First-principles data

According to TASK, K2Li2PbO4 in C2/m, monoclinic (remark: doubtful) has a hole effective mass mh* harmonically averaged over directions of 2.080 m0.
Experiment gives YOF (R-3m) a band gap of 7.2 eV (powder). At the MS2 level, cubic YOF in F-43m shows a calculated VBM–CBM gap of 6.11 eV.
At the r²SCAN+rVV10 level, Ag3CuCl4 in I-42m, tetragonal shows a V/N of 24.1 A^3/atom.
According to SCAN, MoPt4 in I4/m (+0.5% biaxial strain in the (001) plane) has a density of states within about 0.2 eV of the Fermi energy of 0.930 states/eV per atom.
At the DD-r²SCANH level, CsKBrI in R3m, rhombohedral (uniaxial strain ∥ [0001]: -1%) shows a calculated VBM–CBM gap of 6.58 eV.
According to DFT-PBEsol, LiBeAs in P6_3/mmc, hexagonal has a conduction-band effective mass of 0.24 m0.
As measured, GaP (F-43m) has a bulk modulus of 91.43 GPa. According to DFT-PBEsol, GaP in I4mm, tetragonal has a bulk modulus K of 88 GPa.
According to DFT-r2SCAN, Y2ZrP3 in I4/mmm, tetragonal ((001)-plane biaxial strain: -1%) has a calculated VBM–CBM gap of 0.00 eV.
At the DFT-PBEsol level, RbLiCdTe2 in I-4m2, tetragonal shows a static dielectric constant ε0 of 11.7.
At the HSE12s level, ScZr4Sn in Cmmm shows a V/N of 23.1 A^3/atom.
According to sX-LDA, YSc2InN4 in Cmmm, orthorhombic ((001)-plane biaxial strain: -0.5%) has a calculated smallest direct gap of 1.545 eV, a total energy per atom referenced to zero strain of 0.994 meV per atom and a mean in-plane stress σ∥ (positive = tensile) of -2.313 GPa.
At the GFN1-xTB (tight binding) level, AlP in Cmc21 shows a V/N of 21.5 A^3/atom.
According to DFT-PBEsol, HgSn2ZnS4 in C2/m has a S-site bond length averaged over the 6 nearest neighbours of 2.803 Å.
Experiment gives Mg0.25Zn0.75S (alloy, P63mc) a band gap of 3.95 eV (film, 300 K, optical transmission). According to evGW0@r²SCAN, ordered Mg0.25Zn0.75S in P-4m2, tetragonal has a calculated VBM–CBM gap of 4.06 eV.
According to r²SCAN+rVV10, Hf6TeSe3 in Amm2 (+0.5% biaxial strain in the (001) plane) has a V/N of 22.3 A^3/atom.
At the DFT-r2SCAN level, Pb3S2Se in C2/c shows a minimum first-shell distance around S of 2.956 Å and a maximum distance from S to its first-shell neighbors of 3.045 Å.
According to N12, Hf3S4Te2 in P-3m1 has a density of states within about 0.2 eV of the Fermi energy of 0.260 states/eV per atom.
According to DFT (LDA), alpha-PtO2 in P6_3mc, hexagonal ((0001)-plane biaxial strain: +2%) has a total energy per atom referenced to zero strain of 12.84 meV per atom and a mean in-plane stress σ∥ (positive = tensile) of 9.169 GPa.
According to MS0, CuPt-ordered GaP0.5As0.5 ((0001)-plane biaxial strain: +1%) has a V/N of 21.9 A^3/atom.
In experiments on CrFeCoSi (alloy, Fm-3m), the saturation moment per atom is 0.705 μB (saturation magnetization). According to optB86b-vdW, CrFeCoSi in F-43m, cubic (remark: doubtful) has a magnetic moment of 0.64 μ_B/atom.
In experiments on unstrained GdVO4 (I41/a), the highest zone-centre phonon is 830 cm⁻¹ (Raman). At the DFT-r2SCAN level, GdVO4 in P4/nbm, tetragonal (uniaxial strain ∥ [110]: -1%) (remark: without LO-TO splitting) shows an ω_max(Γ) of 819 cm^-1.
At the DFT-PBEsol level, Ti4Fe in I4/m, tetragonal (under an applied pressure of 12 GPa) shows a density of states within about 0.2 eV of the Fermi energy of 1.182 states/eV per atom.
According to DFT-PBEsol, InGa3N3As in Cm has a frequency of the lowest Γ-point optical mode (negative values denote imaginary frequencies) of 70.18 cm^-1.
At the optPBE-vdW level, GeO in Imm2, orthorhombic (under an applied pressure of 2 GPa) shows a V/N of 17.9 A^3/atom.
According to DFT-PBEsol, ordered Mo0.75W0.25N in P-6m2, hexagonal has a density of states within about 0.4 eV of the Fermi energy of 0.526 states/eV per atom.
At the BEEF-vdW level, ordered YTe0.5Se0.5 in R3m, rhombohedral (uniaxial [11-20] strain of +1.5%, laterally clamped) shows a density of states within about 0.2 eV of the Fermi energy of 0.218 states/eV per atom, a total energy per atom referenced to zero strain of 1.878 meV per atom and a σ (uniaxial, tension positive) of 1.511 GPa.
According to DFT (LDA), Zn4SnSiO8 in I-4 (remark: doubtful) has a hole effective mass mh* harmonically averaged over directions of 3.042 m0.
At the DFT-PBEsol level, Nb4RuAlC2 in P-6m2, hexagonal (remark: without LO-TO splitting) shows an ω_max(Γ) of 652 cm^-1.
According to r²SCAN+SOC, Zr4Ag4AlGa3 in Imm2 has a density of states within about 0.4 eV of the Fermi energy of 0.582 states/eV per atom.
At the DFT (LDA) level, In2GaSb3 in I-4m2, tetragonal shows a frequency of the lowest Γ-point optical mode (negative values denote imaginary frequencies) of 39.00 cm^-1.
According to DFT-r2SCAN, VPt in P21/m (on the lattice of VNi) has a calculated VBM–CBM gap of 0.00 eV.
At the DFT-PBEsol level, VWCN in P3m1, trigonal (remark: doubtful) shows an electron-phonon resistivity at 300 K of 22.3 μΩ·cm.